First-principles data

Compound & Symmetry & Case & Functional & Remark & Result & experimental value \\
\hline
F$_6$HgLi$_2$Mg & R3 & - & r²SCAN+SOC & - & formation energy -2.9 eV/atom & - \\
PtS & P42/mmc & - & GW (G₀W₀@r²SCAN) & - & calculated smallest direct gap 1.518 eV & band gap = 0.64 eV (thermal gap) \\
AgSbSn$_2$ & P4/mmm & - & PET-OMat-S (machine-learned potential) & - & lowest optical phonon at the zone centre (negative if imaginary) -31.02 cm⁻¹ & - \\
La3LuLi4O4 & I4mm & - & GGA-PBEsol & - & volume 23 Å³/atom & - \\
Zr3Ti3MnCo2Pd3 & Cmm2 & - & AM05 & - & density of states within about 0.4 eV of the Fermi level 0.920 states/eV per atom & - \\
Heusler GdInPd$_2$ & - & - & optB88-vdW+U & - & density of states within about 0.2 eV of the Fermi level 0.566 states/eV per atom; mean Fermi velocity 6.408 10⁵ m/s; spin polarisation near the Fermi level 3.19 %; largest spin moment on one atom 6.914 μB & - \\
CsInRuH6 & P312 & - & MACE-MPA-0 (machine-learned potential) & - & lowest optical phonon at the zone centre (negative if imaginary) 23.53 cm⁻¹ & - \\
MgVI4 & R-3m & +3.6% uniaxial strain along [11-20], other dimensions held & rVV10 & - & calculated band gap 1.2 eV & - \\
Si4GeSn3 & P2 & - & HSE12s & - & bulk modulus 70 GPa & - \\
LiSeSbS & Pm & - & GGA-PBEsol & - & lowest optical phonon at the zone centre (negative if imaginary) 48.58 cm⁻¹ & - \\
Bi$_2$Hf$_3$NbP$_2$ & P3m1 & keeping the Hf$_3$ZrBi$_2$P$_2$ lattice & r2SCAN meta-GGA & - & lowest optical phonon at the zone centre (negative if imaginary) 66.27 cm⁻¹ & - \\
Be$_3$Se$_4$Zn & P$\bar{4}$3m & - & HISS & - & calculated band gap 3.9 eV & - \\
Ir$_3$LaNi$_2$ & P6/mmm & - & GGA-PBEsol & - & density of states within about 0.2 eV of the Fermi level 0.861 states/eV per atom; shear modulus (Hill average) 93.80 GPa; Young's modulus (Hill average) 246.5 GPa; elastic constant C11 338.2 GPa; elastic constant C12 179.2 GPa; elastic constant C13 146.2 GPa & - \\
BaCu2GeS4 & P3121 & +1.6% biaxial strain in the (0001) plane & r2SCAN meta-GGA & - & static dielectric constant 11 & - \\
InN$_2$SSc$_4$ & P$\bar{6}$m2 & - & HISS & - & density of states within about 0.2 eV of the Fermi level 0.347 states/eV per atom & - \\
SbSe & P$\bar{3}$m1 & - & rVV10 & - & volume 29 Å³/atom & - \\
Ta3CuZn2 & P4/mmm & - & HSE06 hybrid DFT & - & formation energy 0.1 eV/atom & - \\
HgMg$_3$Se$_4$ & P$\bar{4}$3m & - & DFT-LDA & - & volume 26 Å³/atom & - \\
GaInPd$_2$ & Cmmm & - & r2SCAN meta-GGA & - & volume 16 Å³/atom & - \\
PdV$_5$ & Cmmm & at p = 3 GPa & GGA-PBEsol & - & density of states within about 0.2 eV of the Fermi level 0.881 states/eV per atom & - \\
BeHg$_3$SeTe$_3$ & Pmm2 & - & GGA-PBEsol & - & volume 30 Å³/atom & - \\
MgCdTeS & Pm & +3.6% shear strain between [001] and [010] & r2SCAN meta-GGA & - & energy relative to the unstrained cell 1.418 meV/atom; shear stress 0.430 GPa & - \\
CSn$_5$ & P3m1 & - & GGA-PBEsol & - & phonon-limited resistivity at 300 K 121 μΩ cm & - \\
CuHfZr$_2$ & P4/mmm & - & GGA-PBEsol & without LO-TO splitting & highest zone-center phonon frequency 181 cm-1 & - \\
Se$_8$Sn$_3$Te & R$\bar{3}$m & - & HSE06 hybrid DFT & doubtful & calculated smallest direct gap 1.187 eV & - \\
TaNi & P4/mmm & - & PET-OMat-S (machine-learned potential) & - & elastic constant C11 299.3 GPa; elastic constant C12 128.6 GPa; elastic constant C13 131.7 GPa; elastic constant C33 288.2 GPa; elastic constant C44 102.2 GPa & - \\
GaGe2Sb & I-42d & - & r2SCAN meta-GGA & - & lattice constant a 5.918 Å; lattice constant c 11.89 Å; density 5.371 g/cm³; mean distance to the nearest neighbour 2.520 Å & - \\
Si3CSn2 & Imm2 & - & GGA-PBEsol & - & formation energy 0.5 eV/atom & - \\
Mg$_2$SeTe & R3m & - & WC & - & calculated band gap 1.6 eV & - \\
O$_3$PbSn & C2/m & - & HSE06 hybrid DFT & - & calculated smallest direct gap 3.409 eV & O3PbSn (Fd-3m): band gap = 2.8 eV (powder, UV-vis diffuse reflectance) \\
AlGaN2 & Cm & - & r2SCAN meta-GGA & - & volume 11 Å³/atom & - \\
Mg3BN3 & P63/mmc & +1.5% uniaxial strain along [1-100] & r2SCAN meta-GGA & - & volume 12 Å³/atom & unstrained Mg3BN3 (P63/mmc): volume = 12.46 Å³/atom (diffraction) \\